First-principles data

Compound, Space group, Case, Theory, Remark, Result, measured
Fe2GeSi, P21, "(001) surface, 4.5 Å film", DFT-PBEsol, -, computed band gap E_g 0.00 eV, -
cubic CaTiO3, Pm-3m, -, PET-OMat-S (machine-learned potential), -, "speed of sound (longitudinal, polycrystalline) 8.957 km s⁻¹; polycrystalline shear wave velocity 5.133 km s⁻¹; θ_D from elastic constants 746.6 K", "CaTiO3 (Pnma): Debye temperature = 750 K (calorimetric, from low-temperature heat capacity); CaTiO3 (perovskite, Pnma): longitudinal speed of sound = 8.84 km/s (isotropic aggregate value), transverse speed of sound = 5.07 km/s (isotropic aggregate value)"
Y2Sc3InN6, Cm, "neutral native indium interstitial, 24-atom host supercell", DFT-PBEsol, -, max. displacement of host atoms 2.640 Å, -
wurtzite SiGe (10-10), -, 16.9-Å-thick slab passivated with hydrogen, DFT-PBE, doubtful: it includes the strain energy of another functional's geometry, γ (relative to bulk and molecular H2) 0.248 J/m², -
Ru, -, "thin film exposing the (10-10) face, ca. 9 Å thick, outermost ruthenium exchanged for cobalt", DFT-PBE, -, magnetization M 0.38 μ_B/atom, -
rock-salt YN, Fm-3m, "Hf substituting for Y, 1 in 16", rev-vdW-DF2, doubtful: it includes the strain energy of another functional's geometry, substitution energy E_sub -0.54 eV, -
HfTiSi2Te8, -, nanosheet, DFT-r2SCAN, -, ΔE_f -0.43 eV atom⁻¹, -
Ta2VS6, -, nanosheet, DFT-PBE, -, density of electronic states g(E) within roughly 0.4 eV on either side of the Fermi level 0.577 states/eV per atom; spin polarization near the Fermi level -6.11 %; maximum spin magnetic moment on a single atom 0.672 μ_B, -
HfSnGe2O8, I-4, "neutral tin-on-germanium antisite (site 1 of 2), 24-atom host supercell", PBE0, -, computed largest energy gap near the Fermi level 4.722 eV; computed energy gap between occupied and unoccupied states 4.722 eV, -
GaAl2As2P (010), Cm, 6.0-Å-thick slab, MS2, -, IP 5.58 eV, -
α-GeTe, -, -, DFT (LDA), -, computed band gap E_g 0.53 eV, band gap = 0.6 eV (distorted rock salt)
InGaB6N4P4, Cm, -, PET-OMAD-S (machine-learned potential), -, ΔE_f -0.15 eV atom⁻¹, -